{"compound": "tetragonal Be3MgO4", "space_group": "I-42m, no. 121", "method": "DD-RSH-CAM", "computed band gap [eV]": 9.84}
{"compound": "CdSiP2", "space_group": "Pna21", "system": "(010) surface", "method": "r²SCAN+rVV10", "ionization potential [eV]": 5.77}
{"compound": "rhombohedral H6Rb2SiZn", "space_group": "R-3m, no. 166", "method": "r2SCAN", "volume [Å³ per atom]": 19.5}
{"compound": "monoclinic Be2O7SiY2", "space_group": "P2_1, no. 4", "lab value": "Be2O7SiY2 (P-421m): volume = 10.50 Å³/atom (diffraction)", "method": "r2SCAN", "volume [Å³ per atom]": 10.6}
{"compound": "InAlAs2", "space_group": "R3m", "system": "neutral In vacancy", "method": "r2SCAN", "change of the net moment by a vacancy [μB]": 0.94}
{"compound": "CuSiO3", "space_group": "C2/m", "lab value": "CuSiO3 (R-3): volume = 15.50 Å³/atom (diffraction)", "method": "r²SCAN+U+rVV10", "volume [Å³ per atom]": 13.9}
{"compound": "Ba2Bi2O5", "space_group": "P-3", "method": "r²SCAN+rVV10", "energy of formation [eV per atom]": -2.04}
{"compound": "orthorhombic Ac2OSn", "space_group": "Cmcm, no. 63", "system": "(011) surface", "method": "r2SCAN", "work function [eV]": 2.98}
{"compound": "orthorhombic N4TaZn3", "space_group": "Pmn2_1, no. 31", "system": "(110) surface", "method": "r2SCAN", "surface energy [J/m²]": 0.99}
{"compound": "hexagonal AlC8", "space_group": "P6/mmm, no. 191", "method": "r2SCAN", "energy of formation [eV per atom]": 0.32}
{"compound": "trigonal AlGa2S4", "space_group": "P-3m1, no. 164", "method": "G0W0@r²SCAN", "computed band gap by G0W0 [eV]": 3.05}
{"compound": "trigonal HS2Sc", "space_group": "P3m1, no. 156", "system": "(01-12) surface", "method": "r2SCAN", "surface energy [J/m²]": 0.40}